DFT results

When PbICl$_{3}$ (C2/m, No. 12) is calculated with r2SCAN+rVV10, the computed energy band gap is 1.7 eV. We ran HSE06 hybrid DFT on NaLiPdTe$_{2}$ (Cmc2$_{1}$, No. 36) and found that its computed energy band gap is 0.9 eV. When CuAlSi$_{2}$As$_{4}$ (Pc, No. 7) is calculated with HSE06 hybrid DFT, the computed energy band gap is 0.6 eV. When tetragonal Ba$_{2}$YTaO$_{6}$ is calculated with HSE06 hybrid DFT, the computed energy band gap is 5.1 eV. When Ba2YTaO6 (Fm-3m) is measured, the band gap is 4.6 eV (powder, diffuse reflectance). When InSb-I is calculated with r2SCAN+rVV10, the computed energy band gap is 0.1 eV. When InSb (F-43m) is measured, the band gap is 0.18 eV (cubic, 300 K). When NbO2Br (Ama2) is calculated with HSE06 hybrid DFT, the computed energy band gap is 2.6 eV. We ran DD-r2SCANH with spin-orbit coupling on orthorhombic SnSe (Pnma, No. 62) and found that its computed energy band gap is 1.1 eV. In experiments on it, the band gap is 0.86 eV (layered orthorhombic, 298 K). We ran HSE06 hybrid DFT on Zn2P2Se6 (P-31m) and found that its computed energy band gap is 2.0 eV. When Ag$_{2}$TiO$_{3}$ (C2/m, No. 12) is calculated with HSE06 hybrid DFT, the computed energy band gap is 2.4 eV. We ran HSE06 hybrid DFT on Ba2TiPoO6 (Fm-3m) and found that its computed energy band gap is 3.4 eV. We ran evGW0 on NaVO3 (P21/m) and found that its computed energy band gap is 6.1 eV. Measurements on NaVO3 (C2/c) find a band gap of 3.1 eV (powder, 295 K, diffuse reflectance). We ran r2SCAN meta-GGA on Nb6CoGe (Pm-3) and found that its computed energy band gap is 0.0 eV. When PaRu$_{3}$C (Pm-3m, No. 221) is calculated with r2SCAN meta-GGA, the computed energy band gap is 0.0 eV. We ran G0W0 with spin-orbit coupling on chromatite (CaCrO$_{4}$) and found that its computed energy band gap is 4.7 eV. We ran r2SCAN meta-GGA on Ac3As (P-6m2) and found that its computed energy band gap is 0.0 eV. When Ba$_{2}$TlBi (Fm-3m, No. 225) is calculated with r2SCAN meta-GGA, the computed energy band gap is 0.0 eV. When NaGeI$_{3}$ (R3c, No. 161) is calculated with r2SCAN+rVV10, the computed energy band gap is 1.9 eV. We ran HSE06 hybrid DFT on RbIn2AsF6 (F-43m) and found that its computed energy band gap is 1.7 eV. We ran r2SCAN meta-GGA on Sc$_{2}$TaWC$_{4}$ (R-3m, No. 166) and found that its computed energy band gap is 0.0 eV. When KScO$_{2}$ (R-3m, No. 166) is calculated with an optimally tuned hybrid, the computed energy band gap is 6.3 eV. We ran r2SCAN+rVV10 on BeF2 (P6/m) and found that its computed energy band gap is 9.2 eV. We ran optB86b-vdW on TaNbSe2Cl2 (P3m1) and found that its computed energy band gap is 0.9 eV. We ran HSE06 hybrid DFT on Li2Si3O7 (Aem2) and found that its computed energy band gap is 7.2 eV. When PbSnTe$_{4}$ (P3m1, No. 156) is calculated with r2SCAN+rVV10, the computed energy band gap is 0.0 eV.